Compound & Symmetry & Case & Method & Computed smallest direct gap [eV] & measured \\
\hline
Sn3S4Se2 & P3m1 & - & HSE06 & 2.012 & - \\
Li3AsSe3S & Cm & - & r²SCAN & 1.862 & - \\
AuHg2BSe2S2 & Pmn21 & - & PBEsol & 0.726 & - \\
scandium gallium aluminum nitride (ScGaAlN3) & I4mm & at p = 8 GPa & HSE06 & 1.920 & - \\
ordered KTe0.5S1.5 & Cc & in the Ag2TeS3 lattice & HISS & 2.456 & - \\
ordered In0.5Al0.5Sb & P-4m2 & - & r²SCAN & 0.927 & - \\
Cs2LiAgThO4 & Cm & in the Rb2LiAgThO4 lattice & r2SCAN+D4 & 3.396 & - \\
La2OS2 & P4/nmm & - & TASK & 0.970 & - \\
GaAl2P2Sb & Imm2 & in the GaAl2P2As lattice & PBEsol0 & 2.050 & - \\
RbAu & Fm-3m & - & ωB97X & 6.354 & - \\
ordered Hf0.5Ti0.5IrZnGa & P-4m2 & - & HSE06 & 0.791 & - \\
2H-tungsten diselenide & - & - & HSE06+D3(BJ) & 1.939 & smallest direct gap 1.69 eV (0 K, reflectance of the A exciton) \\